Al₂Ni₂O₇ (C2/m, No. 12) by r2SCAN meta-GGA → mass per unit volume 3.88 g/cm^3, formation energy with respect to competing phases 38 meV per atom, cohesive energy 5.26 eV atom⁻¹
B₄Fe (P4₂/nmc, No. 137) by r2SCAN meta-GGA → volume 7 Å³/atom [experiment: B4Fe (Pnnm): volume = 7.28 Å³/atom (diffraction)]
Cd₄LiMg₄ (P-3m1, No. 164) by r2SCAN meta-GGA → second-largest principal plasma energy ħω_p as a fraction of the largest 1, solar absorptance of a flat surface 16 %, luminous transmittance in daylight (10 nm film) 20 %, LSPR quality factor −ε′/ε″ (λ = 532 nm) 1.79, reflectance at 532 nm 82 %, reflectance difference between polarizations at 532 nm 4 points
Ba₃P₂S₈ (P2₁/c, No. 14) by r2SCAN+rVV10 → total magnetic moment per atom 0.0 Bohr magnetons per atom
As₄Ga₂MgSn (I-4, No. 82) by HSE06 hybrid DFT → calculated smallest direct gap 0.98 eV
CuO₂Pt (Pmna, No. 53), temperature: 300 by Boltzmann equation in PET-MAD, on a structure that the potential relaxed and DFT didn't → proportion of lattice thermal conductivity due to interband phonon tunnelling at room temperature (Boltzmann transport, machine-learned interatomic potential) 0.59 %, relative contribution of four-phonon processes to the scattering of heat-carrying modes at room temperature, from the Boltzmann transport equation with a machine-learned potential 14.8 %, phonon mean free path at which the normalized cumulative κ_L reaches 0.5 (BTE with an MLFF, T = 300 K) 98.2 nm, 300 K lattice thermal conductivity (LTC) along a from the Peierls–Boltzmann equation using a machine-learned potential 30.88 W/m-K, lattice thermal conductivity along the b axis at room temperature from the Boltzmann transport equation with a machine-learning potential 19.71 W/m-K, κ_L along c at room temperature (MLIP-BTE) 26.24 W/m-K
Ca₂FeMo₃O₁₂ (C2/c, No. 15) by r2SCAN+U → maximum local magnetic moment 3.63 Bohr magnetons, net magnetization 0.00 T
O₇Y₂Zr₂ (P-1, No. 2) by r2SCAN meta-GGA (remark: without LO-TO splitting) → top zone-centre optical mode 814 1/cm
(110) CoMn surface (Pm-3m, No. 221) by r2SCAN meta-GGA → work function φ 4.3 eV
ordered Ge₁.₅Si₀.₅Te₃ (R-3, No. 148) by r2SCAN+rVV10 → r2SCAN Boltzmann-transport lattice thermal conductivity κ_l along the best-conducting direction at room temperature 1.02 W/m-K
scheelite GeHfO₄ by HSE06 hybrid DFT → calculated smallest direct gap 6.36 eV, calculated band gap including spin-orbit coupling 6.20 eV
FeGdPd₆ (Fm-3m, No. 225) by DFT (PBEsol) → phonon-limited resistivity along the most conductive direction at room temperature 12.10 μΩ cm
ordered Sn₀.₅Si₃.₅N₅ (P2₁/m, No. 11) by HSE06 hybrid DFT → calculated smallest direct gap 2.17 eV
CsCu₂O₂Tl (P-4, No. 81) by r2SCAN+U → volume 22 Å³/atom
Sc2B2S (P-6m2), (0001) surface by r2SCAN meta-GGA → γ_surf 1.6 J/m^2
NiO₅Pd₄ (P-1, No. 2), temperature: 300 by Boltzmann equation in PET-OMat, on a structure that the potential relaxed and DFT didn't → proportion of lattice thermal conductivity due to interband phonon tunnelling at room temperature (Boltzmann transport, machine-learned interatomic potential) 0.97 %, relative contribution of four-phonon processes to the scattering of heat-carrying modes at room temperature, from the Boltzmann transport equation with a machine-learned potential 10.6 %, phonon mean free path at which the normalized cumulative κ_L reaches 0.5 (BTE with an MLFF, T = 300 K) 152.8 nm, 300 K lattice thermal conductivity (LTC) along a from the Peierls–Boltzmann equation using a machine-learned potential 39.10 W/m-K, lattice thermal conductivity along the b axis at room temperature from the Boltzmann transport equation with a machine-learning potential 36.47 W/m-K, κ_L along c at room temperature (MLIP-BTE) 42.99 W/m-K
Ga₄Se₃ (Pnnm, No. 58) by vdW-DF-cx → formation energy -0.4 eV atom⁻¹
Co4RhIr (P4/mmm) by r2SCAN, Reuss's bound at 300 K → bulk modulus (Reuss bound) at room temperature calculated with r²SCAN 217.3 GPa
Hf2Ni2GaSb (I-42d) by r2SCAN meta-GGA → rigidity modulus 87 GPa, Young's modulus 216 GPa
C₂NbSc (R-3m, No. 166) by DFT (PBEsol) → total magnetic moment per atom 0.0 Bohr magnetons per atom
CuPt-ordered InGaSb2 (R3m) by HSE06 hybrid DFT → calculated smallest direct gap 0.16 eV [experiment: Ga0.5In0.5Sb (alloy, F-43m): band gap = 0.34 eV]
Ni7Pd (P4/mmm) by r2SCAN meta-GGA → rigidity modulus 98 GPa, Young's modulus 254 GPa
N₅O₂Sc₇ (Immm, No. 71) by r2SCAN meta-GGA → calculated band gap 0.0 eV
zinc blende SeZn by HSE06 hybrid DFT → calculated smallest direct gap 2.48 eV, calculated band gap including spin-orbit coupling 2.34 eV [experiment: band gap = 2.7 eV (p-type)]